At the HSE06@PBE level, InAlO3 (R3, #146) shows a computed band gap of 4.2 eV.
According to DFT (r2SCAN), Ti5Al2C3 MAX phase (+3% biaxial strain in the (0001) plane, other dimensions held) has a computed band gap of 0.0 eV.
In the lab, ScNbO4 (monoclinic wolframite-type, P2/c) shows a band gap of 4.8 eV (powder, UV-vis diffuse reflectance). According to revTPSS, ScNbO4 (P-4m2, #115) has a computed band gap of 1.9 eV.
As measured, unstrained Ta2O5 (Amm2) has a band gap of 4.0 eV (powder, diffuse reflectance). According to DFT (PBEsol), Ta2O5 (Pmm2) (+3.6% biaxial strain in the (001) plane) has a computed band gap of 1.7 eV.
As measured, Mg0.4Zn0.6O (alloy, wurtzite, P63mc) has an optical gap of 4.35 eV (film, 298 K, approximate, excitonic absorption edge, barrier layers, optical transmittance). According to DFT (PBE), ordered Mg0.4Zn0.6O (R3m, #160) (at 2 GPa) has a computed band gap of 1.3 eV.
According to PBE+D3(BJ), ordered In0.125Ga0.875Se (P3m1, #156) (-4.5% biaxial strain in the (0001) plane) has a computed band gap of 1.2 eV.
At the HSE06@PBE level, ordered Sn0.5Si0.5O2 (I41md, #109) (on the lattice of SnGeO4) shows a computed band gap of 2.9 eV.
According to HSE06@PBE, Ga5AlAs6 (Cm, #8) (+0.75% biaxial strain in the (001) plane) has a computed band gap of 0.9 eV.
At the HSE06@PBE level, RbCaBr2I (Pmma, #51) shows a computed band gap of 4.4 eV.
According to hybrid DFT (HSE06), ZnGaAlO4 (Imma, #74) has a computed band gap of 5.1 eV.
At the HSE06@PBE level, Hf3ZrO8 (P-42m) (-2.25% biaxial strain in the (001) plane, other dimensions held) (remark: doubtful: the step to a band edge, which was taken from another method's bands, may not hold here) shows a computed band gap of 6.4 eV.
When unstrained SrCu2Sb2 (P4/nmm) is measured, the band gap is 0 eV (a metal, no gap). According to DFT (r2SCAN), SrCu2Sb2 (P4/nmm, #129) (-0.5% biaxial strain in the (001) plane) has a computed band gap of 0.0 eV.